Simulation summary

formula; space group; case; method; result; lab value
cupric sulfide; No. 194; -; GGA-PBEsol; "density 5.591 g/cm³; mean distance to the closest neighbouring atom 2.428 angstrom; lattice parameter a 3.552 angstrom; c-axis length 5.197 angstrom; mean distance between the copper site and the 8 closest atoms 2.470 angstrom"; CuS (hexagonal, P63/mmc): density = 4.6 g/cm³ (298 K)
rock-salt potassium bromide; -; -; GGA-PBEsol; "density 2.843 g/cm³; mean distance to the closest neighbouring atom 3.263 angstrom; lattice parameter a 6.527 angstrom; mean distance between the bromine site and the 6 closest atoms 3.263 angstrom"; density = 2.756 g/cm³ (single crystal), a = 6.59 Å (rock salt, single crystal, X-ray diffraction)
ScAlN2; P-4m2; -; GGA-PBEsol; "density 3.372 g/cm³; mean distance to the closest neighbouring atom 1.967 angstrom; lattice parameter a 3.254 angstrom; c-axis length 4.649 angstrom; mean distance between the scandium site and the 4 closest atoms 2.071 angstrom"; -
K3IO; Pm-3m; -; GGA-PBEsol; "density 2.955 g/cm³; mean distance to the closest neighbouring atom 2.852 angstrom; lattice parameter a 5.268 angstrom; mean distance between the iodine site and the 12 closest atoms 3.725 angstrom"; a = 5.283 Å (diffraction structure determination)
AlB2-type zirconium diboride; -; -; GGA-PBEsol; "density 6.191 g/cm³; mean distance to the closest neighbouring atom 2.058 angstrom; lattice parameter a 3.157 angstrom; c-axis length 3.508 angstrom; mean distance between the zirconium site and the 12 closest atoms 2.529 angstrom"; density = 6.09 g/cm³ (AlB2 type, X-ray density), a = 3.169, c = 3.53 Å
B3 zinc(II) oxide; -; -1.2% [110] uniaxial strain; GGA-PBEsol; "density 5.754 g/cm³; mean distance to the closest neighbouring atom 1.968 angstrom; shortest O–X distance (X in the first shell) 1.968 angstrom; maximum distance from O to its first-shell neighbors 1.969 angstrom; mean lateral strain ε_lat 0.448 %"; unstrained ZnO (P63mc): density = 5.66 g/cm³ (300 K)
frankdicksonite (barium fluoride); -; -1.5% [110] uniaxial strain; GGA-PBEsol; "density 4.996 g/cm³; mean distance to the closest neighbouring atom 2.656 angstrom; shortest Ba–X distance (X in the first shell) 2.656 angstrom; maximum distance from Ba to its first-shell neighbors 2.675 angstrom; mean lateral strain ε_lat 0.482 %"; unstrained BaF2 (Fm-3m): density = 4.89 g/cm³ (printed as specific gravity)
Ca3Cl3Sb; No. 221; -; GGA-PBEsol; "density 2.833 g/cm³; mean distance to the closest neighbouring atom 2.944 angstrom; lattice parameter a 5.889 angstrom; mean distance between the antimony site and the 6 closest atoms 2.944 angstrom"; -
rock-salt titanium monocarbide; -; +1.2% isotropic strain within the (001) plane; GGA-PBEsol; "density 4.934 g/cm³; mean distance to the closest neighbouring atom 2.135 angstrom; shortest C–X distance (X in the first shell) 2.135 angstrom; maximum distance from C to its first-shell neighbors 2.172 angstrom; out-of-plane strain ε⊥ for the (001) orientation -0.531 %"; unstrained TiC (cubic, Fm-3m): density = 4.93 g/cm³ (293 K)
Al3As2GaN2; No. 115; -; GGA-PBEsol; "density 4.272 g/cm³; mean distance to the closest neighbouring atom 2.150 angstrom; lattice parameter a 3.618 angstrom; c-axis length 9.756 angstrom; mean distance between the nitrogen site and the 4 closest atoms 2.021 angstrom"; -
LuPd2Si2; No. 139; -; GGA-PBEsol; "density 9.075 g/cm³; mean distance to the closest neighbouring atom 2.499 angstrom; lattice parameter a 4.043 angstrom; c-axis length 9.941 angstrom; mean distance between the lutetium site and the 16 closest atoms 3.141 angstrom"; -
BInP2; No. 115; -; GGA-PBEsol; "density 4.444 g/cm³; mean distance to the closest neighbouring atom 2.166 angstrom; lattice parameter a 3.556 angstrom; c-axis length 5.544 angstrom; mean distance between the indium site and the 4 closest atoms 2.480 angstrom"; -
Ag4As3Mg4Sb; No. 215; -; GGA-PBEsol; "density 5.897 g/cm³; mean distance to the closest neighbouring atom 2.698 angstrom; lattice parameter a 6.270 angstrom; average nearest-neighbor distance around Sb (CN = 4) 2.767 angstrom; average nearest-neighbor distance around As (CN = 4) 2.698 angstrom"; -
SiGeO4; Cmmm; -; GGA-PBEsol; "density 5.286 g/cm³; mean distance to the closest neighbouring atom 1.809 angstrom; lattice parameter a 6.062 angstrom; lattice parameter b 6.129 angstrom; c-axis length 2.785 angstrom; mean distance between the silicon site and the 6 closest atoms 1.799 angstrom"; -
NaCl-type calcium selenide; -; +3% [001] uniaxial strain; GGA-PBEsol; "density 3.841 g/cm³; mean distance to the closest neighbouring atom 2.920 angstrom; shortest Se–X distance (X in the first shell) 2.920 angstrom; maximum distance from Se to its first-shell neighbors 3.019 angstrom; mean lateral strain ε_lat -0.395 %"; unstrained CaSe (Fm-3m): density = 3.82 g/cm³
Ti2SnC MAX phase; P63/mmc; -; GGA-PBEsol; "density 6.460 g/cm³; mean distance to the closest neighbouring atom 2.325 angstrom; lattice parameter a 3.139 angstrom; c-axis length 13.64 angstrom; mean distance between the tin site and the 12 closest atoms 3.036 angstrom"; density = 6.36 g/cm³, a = 3.16, c = 13.68 Å